DFT results

NiSiS3 [C2/m], on the lattice of PdSiS3 by r²SCAN+rVV10 (remark: without LO-TO splitting) => highest-frequency Γ mode without LO–TO splitting 569 cm-1
ordered TiS₀.₅Se₁.₅ [#2] by r²SCAN+rVV10 (remark: without LO-TO splitting) => highest-frequency Γ mode without LO–TO splitting 353 cm-1
CsK2InCl4 [P2/m] by r²SCAN (remark: without LO-TO splitting) => highest-frequency Γ mode without LO–TO splitting 156 cm-1
CoNi₂Mn [#166] by r²SCAN (remark: without LO-TO splitting) => highest-frequency Γ mode without LO–TO splitting 283 cm-1
AgCuSb [F-43m] by GGA-PBEsol (remark: without LO-TO splitting) => highest-frequency Γ mode without LO–TO splitting 173 cm-1
BiAsSe [#12], at 1 GPa by r²SCAN+D3(BJ) (remark: without LO-TO splitting) => highest-frequency Γ mode without LO–TO splitting 226 cm-1
Al2Se3 [Imm2] by r²SCAN (remark: without LO-TO splitting) => highest-frequency Γ mode without LO–TO splitting 420 cm-1
PtSBr2 [P21/m] by r²SCAN+rVV10 (remark: without LO-TO splitting) => highest-frequency Γ mode without LO–TO splitting 395 cm-1
L10 NiFe [P4/mmm] by EAM (force field) (remark: without LO-TO splitting) => highest-frequency Γ mode without LO–TO splitting 297 cm-1
LaYIrPd [#216] by GGA-PBEsol (remark: without LO-TO splitting) => highest-frequency Γ mode without LO–TO splitting 153 cm-1
L12 TaAl₃ by SevenNet-l3i5 (machine-learned potential) (remark: without LO-TO splitting) => highest-frequency Γ mode without LO–TO splitting 306 cm-1
zircon-type ScVO4 [I41/amd], at 8 GPa by r²SCAN (remark: without LO-TO splitting) => highest-frequency Γ mode without LO–TO splitting 981 cm-1 [observed: ScVO4 (I41/amd) at ambient pressure: highest zone-centre phonon = 914.2 cm⁻¹ (powder, Raman)]
YCu₃P₂ [#164] by r²SCAN (remark: without LO-TO splitting) => highest-frequency Γ mode without LO–TO splitting 291 cm-1
TlBiSTe [#160] by r²SCAN (remark: without LO-TO splitting) => highest-frequency Γ mode without LO–TO splitting 177 cm-1
Pd₄PtAg₄ [#139], +2% uniaxial strain along [001], other dimensions held by GGA-PBEsol (remark: without LO-TO splitting) => highest-frequency Γ mode without LO–TO splitting 178 cm-1
Na₂ScO₆Br [#148], on the lattice of Na2ScO6I by GGA-PBEsol (remark: without LO-TO splitting) => highest-frequency Γ mode without LO–TO splitting 656 cm-1